Calculated properties

## LaSr3Pd [I4mm]
OFR2 results
remark: doubtful: the average over energy may be far from the value at the Fermi level itself, and can even change the other way
mean density of states in a window of roughly ±0.2 eV centred on EF: 1.070 states/eV per atom

## CsNa2BiSe4 [I-42m]
SCAN+rVV10 results
calculated energy gap: 0.9 eV

## Mo3TiHf2C2 [P3m1, #156], same cell size and shape as Hf2TiCr3C2
PBEsol results
mean nearest-neighbour distance: 2.257 angstrom
mean distance d_avg of the 3 nearest atoms from the Mo site: 2.059 angstrom

## Al4Rh2Mn [P4/mmm, #123], same cell size and shape as MnRh2Cd4
PBEsol results
θD from the mean sound velocity: 328.5 K

## HfIrNiSi2 [Cccm]
LDA results
mean density of states in a window of roughly ±0.2 eV centred on EF: 0.415 states/eV per atom

## MnScCsCl6 [P312, #149]
HSE06 results
volume per atom: 33 Å³/atom

## SeO2 [P21, #4]
DSH results
calculated energy gap: 5.3 eV

## LiNbO3-type TiMgO3 [R3c, #161], ε = +2.25% along [1-100], all other strain components zero
HSE06 results
calculated energy gap: 5.1 eV
experiment: unstrained TiMgO3 (R-3): band gap = 3.7 eV (298 K)

## CdSn2Pb3Te6 [C2/m, #12], under 0.5 GPa pressure
SOGGA11 results
volume per atom: 31 Å³/atom

## chalcopyrite CdGeP2, +0.8% biaxial strain parallel to (110)
PET-OMAD-S (machine-learned potential) results
volume per atom: 22 Å³/atom
experiment: unstrained CdGeP2 (I-42d): volume = 22.15 Å³/atom (diffraction)

## Sn2Cu2Y [P4/nmm, #129], +1% biaxial strain parallel to (001)
MACE-MPA-0 (machine-learned potential) results
strain energy: 1.085 meV/atom
average in-plane normal stress (+ tensile, − compressive): 0.824 GPa

## GaFe4Pt4 [I4/mmm, #139]
r²SCAN results
E_form: -0.3 eV per atom